PET-MAD-S 1.6 (machine-learned potential) predicts that sodium strontium calcium antimonide (Na2SrCaSb2) (P-4m2) (2:2 superlattice) has a mean atomic volume of 34.9 Å³/atom.
PET-OMat-S (machine-learned potential) predicts that Cr2Se2Te2Ti (Cm) (1:1 superlattice) has a mean atomic volume of 22.4 Å³/atom.
DFT (r2SCAN) predicts that zirconium nickel silicide (ZrNi2Si2) (I4/mmm) has a mean atomic volume of 13.6 Å³/atom. Experiment gives it a volume of 13.61 Å³/atom (diffraction).
DFT (r2SCAN) predicts that the V-Pd compound V2Pd (P4/nmm) has a mean atomic volume of 13.9 Å³/atom.
SCAN gives the W-Sn-Pb compound W6SnPb (Pm-3) (1:1 superlattice) a mean atomic volume of 16.5 Å³/atom.
DFT (r2SCAN) predicts that AuGeSiTi (P4/nmm) has a mean atomic volume of 16.2 Å³/atom.
EAM (force field) gives Ti2Pd3Pt3 (R-3m) (2 + 2 superlattice) a mean atomic volume of 15.5 Å³/atom.
SevenNet-0 (machine-learned potential) predicts that the Co-Ni-Cu-Al compound CoNiCuAl3 (Pmmm) (1:1 superlattice) has a mean atomic volume of 12.3 Å³/atom.
DFT (PBEsol) predicts that sodium lithium titanium sulfide (NaLiTi2S4) (P21/m) (2:2 superlattice) has a mean atomic volume of 16.5 Å³/atom.
DFT (PBEsol) gives Sr2Ag2Pd2ZnGe3 (P2) (2 + 2 superlattice) a mean atomic volume of 20.1 Å³/atom.
CHGNet 0.3.0 (machine-learned potential) gives Hg2SeS (P-4m2) (3 + 3 superlattice) a mean atomic volume of 28.8 Å³/atom.
rev-vdW-DF2 gives 2H-chromium disulfide (P63/mmc) a mean atomic volume of 16.2 Å³/atom.
r²SCAN+rVV10 predicts that nickel platinum germanide (NiPtGe4) (P2/m) (1:1 superlattice) has a mean atomic volume of 16.3 Å³/atom.
DFT (r2SCAN) gives Cs2NiPdSe4Tl2 (Pmn21) (2:2 superlattice) a mean atomic volume of 30.2 Å³/atom.
DFT (PBEsol) gives CoNi (P4/nmm) a mean atomic volume of 10.4 Å³/atom.
r²SCAN+D3(BJ) gives MgCdScN (P2/m) (3 + 3 superlattice) a mean atomic volume of 17.6 Å³/atom.
PET-OMat-S+D3(BJ) (machine-learned potential) predicts that AuCs2CuSeTe (Cm) (1:1 superlattice) has a mean atomic volume of 39.5 Å³/atom.
DFT (PBEsol) gives LaRhPdSbAs (P4/nmm) a mean atomic volume of 20.1 Å³/atom.
PET-OMat-S (machine-learned potential) predicts that the Y-Cu-Ni-In compound YCu2Ni2In (Imm2) (1:1 superlattice) has a mean atomic volume of 15.1 Å³/atom.
DFT (r2SCAN) gives the W-Ir-Pt-Ag compound W4Ir2PtAg (Pmm2) a mean atomic volume of 15.3 Å³/atom.
DFT (PBEsol) gives erbium bismuth selenide (Er2BiSe) (R-3m) a mean atomic volume of 27.3 Å³/atom.
DFT (r2SCAN) predicts that silver gold aluminum sulfide (AgAuAl2S4) (P3m1) (1:1 superlattice) has a mean atomic volume of 18.3 Å³/atom.
DFT (PBEsol) predicts that the Nb-Cu-Ni compound NbCuNi (Imma) (1:1 superlattice) has a mean atomic volume of 12.9 Å³/atom.
SevenNet-l3i5 (machine-learned potential) predicts that the Mg-Y-Al compound Mg2Y3Al (P-3m1) has a mean atomic volume of 25.9 Å³/atom.
DFT (PBEsol) gives ZnRuPt3 (P2/m) (1 + 1 superlattice) a mean atomic volume of 14.4 Å³/atom.
EAM (force field) predicts that Zr2Ta2FeCo (P4212) (1 + 1 superlattice) has a mean atomic volume of 16.8 Å³/atom.
MACE-MPA-0 (machine-learned potential) predicts that the Zr-Ti-Ag compound Zr2Ti2Ag (Cmme) (2:2 superlattice) (remark: doubtful: it relaxed to a cell whose proportions differ from the given one's by over 8%) has a mean atomic volume of 19.7 Å³/atom.
DFT (r2SCAN) predicts that Bi2TaNbO8 (P2) (1 + 1 superlattice) has a mean atomic volume of 13.3 Å³/atom.
HSE03 predicts that the Mn-Cu-Co-Sn compound MnCuCo4Sn2 (P4/mmm) (1:1 superlattice) (remark: doubtful: it relaxed to a cell whose proportions differ from the given one's by over 8%) has a mean atomic volume of 15.0 Å³/atom.
DFT (r2SCAN) gives Ag2AlGaO4 (R-3m) (1 + 1 superlattice) a mean atomic volume of 11.5 Å³/atom.
DFT (r2SCAN) gives BaSr2TeSeS (P1) (1 + 1 superlattice) a mean atomic volume of 34.0 Å³/atom.
DFT (PBEsol) gives HfVRuNi (P4mm) a mean atomic volume of 14.2 Å³/atom.